First-principles data

[r2SCAN] SiO2 (P6222), uniaxial strain ∥ [1-100]: +1%: volume = 13.7 Å^3/atom; vs experimental value: unstrained SiO2 (P6222): volume 13.23 Å³/atom (diffraction)
[LDA] AlB2-type YB2: volume = 11.5 Å^3/atom; vs experimental value: volume 11.98 Å³/atom (diffraction)